Q: What does PET-OMAD-S (machine-learned potential) give for Ag₃BrI₂ [Imm2, No. 44]?
A: The shear modulus (Hill average) is 4.26 GPa, the Young's modulus (Hill average) is 12.23 GPa, the Poisson's ratio (Hill average) is 0.437, the longitudinal speed of sound in a polycrystal is 2.589 km/s, the transverse speed of sound in a polycrystal is 0.867 km/s and the elastic Debye temperature is 92.37 K.

Q: What does LDA give for Mn2PtIn [F-43m]?
A: The net moment is 0.1 μB per atom.
Experimentally, Mn2PtIn (inverse tetragonal Heusler, I-4m2) has a saturation moment per atom of 0.4 μB (1.8 K, magnetometry).

Q: What does r2SCAN give for SrK6F8 [R-3]?
A: The density is 2.816 g/cm³, the mean distance to the nearest neighbour is 2.505 Å, the lattice constant a is 10.76 Å, the lattice constant c is 8.361 Å and the mean distance from the K site to its 7 nearest neighbours is 2.819 Å.

Q: What does r2SCAN give for Co₃CuTaTi [R3m, No. 160]?
A: The lattice constant a is 4.762 Å, the lattice constant c is 11.33 Å, the density is 10.50 g/cm³, the mean distance to the nearest neighbour is 2.462 Å, the shortest distance from Co to its first shell of neighbours is 2.332 Å and the longest distance from Co to its first shell of neighbours is 2.386 Å.